Calculated properties

formula & symmetry & theory & remark & energy of formation [eV per atom] & expt. \\
\hline
Mn2Fe4CdGe & R-3m, No. 166 & PBEsol & doubtful: it includes the strain energy of another functional's geometry & 0.21 & - \\
HfWCAl & R3m, No. 160 & PBE & doubtful: it includes the strain energy of another functional's geometry & -0.36 & - \\
ordered InSe0.75S0.25 & P3m1, No. 156 & PET-OMat-S+D3(BJ) (machine-learned potential) & - & -0.51 & - \\
MoMn & Cmmm, No. 65 & PBEsol & - & 0.12 & - \\
CaCr2As2O10 & Fddd & PBE+U & - & -2.07 & - \\
Ga3PAsSb & Cm, No. 8 & PET-OMat-S (machine-learned potential) & - & -0.24 & - \\
Sn3Si & P3m1 & RPBE & - & 0.14 & - \\
ReMo3S4Te4 & P3m1, No. 156 & rVV10 & - & -0.39 & - \\
Au2BiSn & P-6m2 & rSCAN & - & -0.05 & - \\
WReS3Se & P3m1, No. 156 & PBE+D3(BJ) & - & -0.55 & - \\
TiCo2Nb & P4/mmm, No. 123 & PBE & not the ground state; doubtful: it includes the strain energy of another functional's geometry & -0.20 & - \\
Hg2Cd2SeSTe2 & Pmm2 & WC & doubtful: it includes the strain energy of another functional's geometry & -0.31 & - \\
LN & C2/c, No. 15 & LDA & doubtful: it includes the strain energy of another functional's geometry & -2.75 & LiNbO3 (rhombohedral, R3c): formation enthalpy = -1342 kJ/mol (powder, 298 K, oxide melt solution calorimetry with thermochemical cycle) \\
ordered TlGaSe0.5Te1.5 & Pma2, No. 28 & PBE & - & -0.41 & - \\
ordered TaW0.5Mo0.5P2 & P3m1, No. 156 & PBEsol & - & -0.81 & - \\
CaPbSn2O6 & I-42m & PBE & - & -1.78 & - \\